| Formula | Symmetry | Case | Functional | Result | expt. |
|---|---|---|---|---|---|
| GaFe5 | C2/m, #12 | ferromagnetic order | LDA | enthalpy of formation -0.09 eV/atom | - |
| La6Ca3BC2Ge3 | C2/m, #12 | - | r²SCAN | mass density 5.028 g/cm^3; nearest-neighbor distance averaged over all atoms 2.699 angstrom; cell parameter a 12.38 angstrom; unit-cell parameter b 7.283 angstrom; length of lattice vector c 8.841 angstrom; β (conventional cell) 91.25 deg | - |
| C2H6Br2SSe | P21/c | at 1 GPa | r²SCAN+D3(BJ) | V/N 14.0 Å³ per atom | C2H6Br2SSe (P21/c) at ambient pressure: volume = 14.88 Å³/atom (100 K, diffraction) |
| Zr2NbReS8 | Imm2 | - | rVV10 | enthalpy of formation -1.17 eV/atom | - |
| Bi4Sc2Ba3 | C2/m, #12 | +1.5% (100) biaxial strain | GW (G0W0 from PBE) | calculated electronic band gap 1.07 eV | - |
| ZrHf4S9Te | P3m1, #156 | -1% (0001) biaxial strain | HSE06+D3(BJ) | density of states N(E) averaged over approximately E_F ± 0.4 eV 0.144 states/eV per atom | - |
| BaPdSn2 | Pnma | - | PET-MAD-S 1.6 (machine-learned potential) | enthalpy of formation -0.64 eV/atom | - |
| CuCo5 | P-6m2, #187 | - | PBEsol | density of states N(E) averaged over approximately E_F ± 0.2 eV 0.840 states/eV per atom; spin polarization near E_F -58.59 %; maximum local spin moment 1.599 μ_B | - |
| Zn2Be2STe3 | R3m, #160 | - | r²SCAN | calculated smallest valence-to-conduction band gap at the same k-point 1.215 eV | - |
| niobium gallium carbide MAX phase | P6_3/mmc, #194 | uniaxial strain ε = -0.5% along [0001] | r²SCAN | V/N 14.4 Å³ per atom | - |
| MoNb2TaS8 | Pmm2, #25 | uniaxial strain ε = +0.5% along [100] | rev-vdW-DF2 | density of states N(E) averaged over approximately E_F ± 0.4 eV 0.594 states/eV per atom; strain energy 0.232 meV atom⁻¹; σ (uniaxial, tension positive) 0.838 GPa | - |
| KSbI4 | C2/m | - | r²SCAN+D3(BJ) | V/N 42.9 Å³ per atom | - |
| LiRb2NF6 | Fm-3m, #225 | - | PBEsol | calculated electronic band gap 2.75 eV | - |
| NiFr2H4 | I4/mmm, #139 | - | r²SCAN | calculated smallest valence-to-conduction band gap at the same k-point 1.336 eV | - |
| Fe2Ca2N3 | C2/m, #12 | - | MVS | density of states N(E) averaged over approximately E_F ± 0.2 eV 0.614 states/eV per atom | - |
| K2TeI2Br2 | P4_2/mnm, #136 | - | PBEsol | electron effective mass m* 0.47 m_e | - |
| Ni3Co2W2 | Cmmm, #65 | - | r²SCAN | V/N 12.3 Å³ per atom | - |
| CoAu2MgC | P4/mmm, #123 | constrained to the MgRh2CoC lattice | rev-vdW-DF2 | net spin moment 0.20 Bohr magnetons per atom | - |
| Ga4NiRu2Y | R-3m, #166 | constrained to the YCo2NiGa4 lattice | LDA | density of states N(E) averaged over approximately E_F ± 0.2 eV 0.478 states/eV per atom | - |
| RuCo4Ag3 | Pmmm | - | MACE-MPA-0 (machine-learned potential) | enthalpy of formation 0.47 eV/atom | - |
| zirconium monoboride | Pnma, #62 | - | PET-MAD-S 1.6 (machine-learned potential) | bulk modulus B 145 GPa | - |
| Ag6Au | R-3m, #166 | pressurized to 5 GPa | GFN1-xTB (tight binding) | V/N 18.4 Å³ per atom | - |
| HgMgGe2P4 | I-4, #82 | uniaxial [001] strain of +2.4%, laterally clamped | PBEsol+D3 | harmonic mean of the directional hole effective masses 0.196 m_e; strain energy 3.691 meV atom⁻¹; σ (uniaxial, tension positive) 2.333 GPa | - |
| TiSiGe | Amm2, #38 | +1.5% (010) biaxial strain | r²SCAN | cell parameter a 3.668 angstrom; unit-cell parameter b 3.559 angstrom; length of lattice vector c 14.20 angstrom; mass density 5.324 g/cm^3; nearest-neighbor distance averaged over all atoms 2.557 angstrom; smallest first-neighbour distance of germanium 2.473 angstrom | - |
| CdPb2S2Se | C2, #5 | - | HSE06 | ΔE relative to the Imm2 configuration 3.059 meV atom⁻¹ | - |
| Pt2LaSrP2 | P-3m1, #164 | - | r²SCAN | V/N 21.6 Å³ per atom | - |
| La2AlLuO6 | Pm | - | PBEsol | cell parameter a 5.849 angstrom; unit-cell parameter b 3.843 angstrom; length of lattice vector c 7.714 angstrom; mass density 5.887 g/cm^3; nearest-neighbor distance averaged over all atoms 2.019 angstrom; β (conventional cell) 110.5 deg | - |
| MoNbS4 | - | isolated sheet | LDA | calculated electronic band gap 0.00 eV | - |
| CaSbO3 | R-3, #148 | +3% shear, axes [11-20] and [0001] | HSE06 | calculated electronic band gap 2.54 eV | - |
| carbon dioxide phase III | - | uniaxial strain ε = -1.2% along [100] | rev-vdW-DF2 | V/N 14.2 Å³ per atom | unstrained CO2 (Pa-3): volume = 14.82 Å³/atom (150 K, diffraction) |
| Al8Ni2Nb | Immm, #71 | +3% (100) biaxial strain | HSE06 | V/N 15.3 Å³ per atom | - |
| Hg3AuCa | I4mm, #107 | - | PBEsol | V/N 23.8 Å³ per atom | - |